silver platinum fluoride (AgPt3F16) (P-1) by r2SCAN -> calculated Eg 0.0 eV
RbReO4 (Pbcn) by r2SCAN -> mean atomic volume 20 Å3/atom
aluminum telluride (Al2Te3) (Cc) by HSE06 -> calculated Eg 2.1 eV; vs measured: Al2Te3 (phase not stated): band gap = 2.4 eV
La-Ni-Zn compound LaNi2Zn3 (P6/mmm), (11-20) surface plane by RPBE -> Ead of N using RPBE -1.28 eV
strontium calcium chromium oxide (Sr2Ca3Cr2O7) (Immm) by r2SCAN -> largest site-resolved magnetic moment 2.62 μB, saturation magnetisation μ_0M_s 0.00 T, FM stabilisation energy against the most favourable competing order -330 meV per magnetic atom
tin telluride (SnTe) (Pnma) by HSE06 -> calculated direct band gap 0.93 eV, calculated band-gap energy (incl. SOC) 0.37 eV; vs measured: SnTe (NaCl type, Fm-3m): band gap = 0.3 eV; SnTe (rock salt, Fm-3m): band gap = 0.18 eV
Ba4CuNiTi2O12 (Cm), (010) surface, on: anion by r2SCAN -> energy of adsorption Ead of H bound to an anion -2.53 eV
Hg2S4O4 (P2_1/m) by r2SCAN+rVV10 -> crystal density 5.48 g/cm³, cohesive energy (E_coh) 3.23 eV/atom
KCu3Ni3ScP8O28 (P2) by r2SCAN+U -> magnetization M 0.0 Bohr magnetons per atom
Y5Ge4Te (Pmmn) by PBEsol -> ΔHf -1.1 eV/atom
In2Ir3FeSrGe4 (Cm) by r2SCAN -> compression modulus 121 GPa
magnesium zinc oxide (Mg2ZnO3) (Cmcm) by HSE06 -> calculated direct band gap 5.24 eV, crystal density 4.75 g/cm³, formation energy with respect to competing phases 40 meV per atom